First-principles data

We ran GGA-PBE on Y₄ZrNi₂₅ in Cmmm and found that its a-axis lattice constant is 4.844 Å, its lattice parameter b is 41.91 Å and its unit-cell parameter c is 3.950 Å.
We ran MACE-MPA-0 (machine-learned potential) on CrTi₂HfN₄ in Pmmm and found that its lowest ω_opt(Γ) (< 0 if imaginary) is 113.7 1/cm.
When YFe₃ in R3̄m (+1.5% uniaxial strain along [0001]) is calculated with CHGNet 0.3.0 (machine-learned potential), the volume per atom is 15 Å³/atom.
We ran GGA-PBEsol on Cd₃Ga₂O₆ in R3m (+1.5% uniaxial strain along [11-20]) and found that its a-axis lattice constant is 3.315 Å, its unit-cell parameter c is 45.37 Å, its crystallographic density Dx is 6.523 g/cc, its average nearest-neighbor distance is 2.054 Å, its minimum distance from O to its nearest neighbors is 1.919 Å and its distance from oxygen to the furthest atom in its first coordination sphere is 2.207 Å.
We ran AM05 on tetragonal perovskite SrRuO₃ in I4/mcm (-2.4% uniaxial strain along [100]) and found that its magnetization M is 0.3 μ_B/atom. As measured, unstrained SrRuO3 (Pnma) has a saturation moment per atom of 0.32 μB.
We ran PET-OMat-S (machine-learned potential) on ZnGa₂Se₄ in Aem2 and found that its ΔE relative to the I4̄ configuration is 10.85 meV per atom.
We ran MACE-MPA-0 (machine-learned potential) on Pb₂FeNbO₆ in P4/mmm and found that its volume per atom is 13 Å³/atom.
We ran HSE03 on HfSiS in P4/nmm (at 6 GPa) and found that its theoretical bandgap energy is 0.0 eV. In the lab, HfSiS (PbFCl-type tetragonal, P4/nmm) at ambient pressure shows a band gap of 0 eV (metallic, no gap).
When Ga3Al2P5 in I-4m2 is calculated with GGA-PBE, the static relative permittivity is 12.
When Ba₂ZrPbO₆ in P4/mmm (+1% biaxial strain in the (110) plane) is calculated with PET-OMat-S (machine-learned potential), the strain energy Es is 2.455 meV per atom and the mean in-plane normal stress in the tension-positive convention is 2.453 GPa.
When Li2FeCuO4 in I-4m2 is calculated with GGA-PBEsol, the a-axis lattice constant is 4.030 Å, the unit-cell parameter c is 8.284 Å, the crystallographic density Dx is 4.870 g/cc, the average nearest-neighbor distance is 1.945 Å, the minimum distance from Fe to its nearest neighbors is 1.837 Å and the distance from iron to the furthest atom in its first coordination sphere is 2.016 Å.
We ran LDA on AuAg₂PdIn in R3m (-3.6% biaxial strain in the (0001) plane) and found that its theoretical bandgap energy is 0.0 eV.
When NdRh2As2 in P4/nmm is calculated with SCAN (remark: doubtful: it includes the strain energy of another functional's geometry), the E_f is -1.1 eV atom⁻¹.
We ran GGA-PBEsol on ordered Ge₀.₉Si₀.₁ in I4̄m2 and found that its E_f is 0.0 eV atom⁻¹.
When GaAlNAs in P3m1 (-0.8% biaxial strain in the (0001) plane) is calculated with GGA-PBEsol, the strain along the (0001) plane normal is 0.394 %.
We ran MACE-MPA-0 (machine-learned potential) on Sr₂HfNbO₆ in P4/mmm and found that its lowest ω_opt(Γ) (< 0 if imaginary) is -44.15 1/cm.